DFT results

formula	symmetry	case	functional	remark	result	experiment
NaK₂PO₄	#82	same cell size and shape as K₂NaSbO₄	RS-DDH	-	theoretical E_g^dir 7.280 eV	-
NbCuO₃	#12	+3% (100) biaxial strain, out-of-plane dimension fixed	PBEsol	doubtful	average electronic part of the relative permittivity 6.236; static refractive index n(0) averaged over directions 2.497	-
TiAs2O6F2	P-3	-	rVV10	-	mean atomic volume 14.3 Å^3/atom	-
CuCa₂O₃	#71	uniaxially strained by -1% along [100]	mTASK	-	density of states within about 0.2 eV of the Fermi energy 0.106 states/eV per atom	-
Ru₂LaSi₂N	#139	uniaxially strained by +3% along [110]	r2SCAN	-	density of states within about 0.2 eV of the Fermi energy 0.201 states/eV per atom; strain energy E_s 8.034 meV per atom; σ_uniaxial (tensile > 0) 5.510 GPa	-
LuKSe₂	#164	+2% (101̄0) biaxial strain, out-of-plane dimension fixed	r2SCAN+D3(BJ)-ATM+SOC	-	strain energy E_s 6.865 meV per atom; ⟨σ_∥⟩ (tension positive) 1.890 GPa	-
SnPbZnMgS₄	#10	uniaxially strained by -1.2% along [010]	r2SCAN	-	strain energy E_s 0.658 meV per atom; σ_uniaxial (tensile > 0) -0.843 GPa	-
MoBa₃O₆	#12	-	PBEsol	-	theoretical E_g^dir 2.444 eV	-
ZnCaGeSe₄	#82	-	PET-MAD-S 1.6 (machine-learned potential)	-	elastic tensor component C11 45.34 GPa; elastic tensor component C12 8.71 GPa; elastic tensor component C13 19.46 GPa; elastic tensor component C33 23.86 GPa; elastic tensor component C44 13.80 GPa	-
MnC₂N₂SeS	#8	-	r2SCAN+rVV10	not the ground state	lowest optical phonon frequency at Γ (imaginary shown as negative) 75.12 cm⁻¹	-
GaNiLa	#129	-	PBEsol	-	mass density 7.736 g cm⁻³; avg. NN distance r_NN 2.559 Å; a-axis lattice constant 4.288 Å; c 6.241 Å; avg. NN distance at the Ga site (4 neighbors) 2.447 Å	-
scheelite-type VYO₄	-	uniaxially strained by +2% along [001]	PBEsol	-	strain energy E_s 2.266 meV per atom; σ_uniaxial (tensile > 0) 3.083 GPa	-
LiCu3	Pm-3m	+2.4% shear strain between [110] and [001]	PBEsol	doubtful	Fermi velocity averaged over the Fermi surface 7.402 10⁵ m/s	-
wolframite-type GaTaO4	P2/c	-	rev-vdW-DF2	-	theoretical energy gap 3.57 eV	band gap 4.61 eV (powder, diffuse reflectance)
Tl₃KSr₂O₄	#8	-	r2SCAN+D3(BJ)	doubtful	direction-averaged hole mass m_h (harmonic mean) 0.914 m_0	-
ZrTaSi	I4/mmm	-	HSE06	-	mean atomic volume 18.1 Å^3/atom	-
K3RbPd2H4	Amm2	-	rev-vdW-DF2	doubtful: it includes the strain energy of another functional's geometry	ΔH_f -0.27 eV per atom	-
Pb₂Sb₂O₄BrCl	#38	-	HSE06	-	theoretical energy gap 2.84 eV	-
cubic BAs	#216	ε = +1.6% along [110], all other strain components zero	GFN1-xTB (tight binding)	-	lowest optical phonon frequency at Γ (imaginary shown as negative) 679.8 cm⁻¹	-
Al₂Be₂Si₂P₅N	#1	-	DD-r2SCANH	-	theoretical energy gap 1.85 eV	-
Ca3GeO	Imma	+1.5% biaxial strain in the (001) plane	MACE-MPA-0+D3(BJ) (machine-learned potential)	without LO-TO splitting	highest-frequency Γ mode without LO–TO splitting 352 cm⁻¹	-
AlCuSeS	#6	-	optB88-vdW	-	enthalpy of mixing ΔH_mix from the P42/m end members CuAlSe₂ and CuAlS₂ 1.286 meV per atom	-
ordered Mg₀.₅Zn₀.₅O	#115	uniaxially strained by -1% along [001]	r2SCAN	-	strain energy E_s 0.116 meV per atom; σ_uniaxial (tensile > 0) -0.654 GPa	-
Mo₂LaB₂N	#139	-	PBEsol	-	ΔH_f -0.57 eV per atom	-
SrZn2AlSi	Imm2	-	PBEsol	-	density of states within about 0.2 eV of the Fermi energy 0.216 states/eV per atom; G_H 54.51 GPa; Hill-averaged Young's modulus 129.2 GPa; direction-averaged Drude plasma frequency 4.408 eV; direction-averaged resistivity scaling figure of merit (ρ_0λ) 22.04 10⁻¹⁶ Ω m²; ν_VRH 0.185	-
Zr₃HfO	#221	-	HSE06	-	density of states within about 0.2 eV of the Fermi energy 0.515 states/eV per atom	-
AlGa₅Sb₄As₂	#156	-	HSE06	-	bulk elastic modulus 55 GPa	-
zinc-blende Si₀.₅Ge₀.₅	-	-1% isotropic strain within the (110) plane	LDA	-	mean atomic volume 20.8 Å^3/atom	-
CuV₂CS₂	#156	-	PBEsol	-	bulk elastic modulus 176 GPa	-
HfCaK₂S₄	#10	-	r2SCAN	without LO-TO splitting	highest-frequency Γ mode without LO–TO splitting 315 cm⁻¹	-
CdZn₂MgCa	#119	-	r2SCAN	without LO-TO splitting	highest-frequency Γ mode without LO–TO splitting 227 cm⁻¹	-
hexagonal InSc₃	-	-	HSE12s	-	lowest optical phonon frequency at Γ (imaginary shown as negative) 95.02 cm⁻¹	-